Crystal & Symmetry & System & measured & Method & Remark & Result \\
\hline
vanadium oxide VO2 & Cmcm & - & VO2 (P21/c): volume 9.79 Å³/atom (diffraction) & DFT (r2SCAN) & - & atomic volume 12 Å3/atom \\
AlGa2NiRu2Hf3 & Amm2 & - & - & rSCAN & doubtful: it includes the strain energy of another functional's geometry & ΔH_f -0.7 eV per atom \\
MnS2 & - & neutral S vacancy in a sheet, 36-atom cell & - & DFT (PBEsol) & - & work function φ 5.6 eV \\
ilmenite SnZnO3 & - & (0001) face, film thickness 4.7 Å & - & HSE06@PBE & - & ionization energy 8.0 eV \\
gadolinium bismuth oxide GdBiO3 & Cm & neutral v_O (site 4 of 4), 30-atom supercell & - & DFT (PBEsol) & - & mean radial displacement of the defect's first coordination shell (positive outward) 0.013 Å; maximum displacement of a host atom from its unrelaxed position 0.339 Å \\
tantalum iridium oxide TaIrO4 & C2/m & - & - & MACE-MPA-0 (machine-learned potential) & - & atomic volume 14 Å3/atom \\
Ba6RhPd intermetallic & C2/m & neutral v_Pd, 32-atom supercell & - & DFT (r2SCAN) & - & density of electronic states g(E) within roughly 0.4 eV on either side of the Fermi level 0.800 states/eV per atom \\
NaO2Cl & C2/c & - & - & DFT (PBEsol) & - & atomic volume 15 Å3/atom \\
Mo4As3P & Pm & Ni_As (site 1 of 3), sublattice concentration 1/12 & - & BEEF-vdW & - & density of electronic states g(E) within roughly 0.4 eV on either side of the Fermi level 0.641 states/eV per atom \\
tantalum niobium molybdenum carbide TaNb2MoC2 & P3m1 & Sn_Ta, sublattice concentration 1/4 & - & AM05 & doubtful: it includes the strain energy of another functional's geometry & ΔE_sub 2.9 eV \\
CdZnCsBO3Cl2 & R3 & - & - & mBEEF & - & calculated energy band gap 3.6 eV \\
Cr3Si-type V3Ge & - & Cu_V, sublattice concentration 1/24 & - & hybrid DFT (HSE06) & - & density of electronic states g(E) within roughly 0.4 eV on either side of the Fermi level 0.663 states/eV per atom \\